DFT results

crystal	symmetry	method	result	expt.
Rh2S3	Pbcn	PBE+D3	a 8.445 Å; unit-cell edge length b 5.980 Å; c lattice constant 6.118 Å	a = 8.462, b = 5.985, c = 6.138 Å (diffraction, on the paper's own axes)
GdAg2	I4/mmm	BEEF-vdW	a 3.827 Å; c lattice constant 9.529 Å	a = 3.726 Å (C11 type)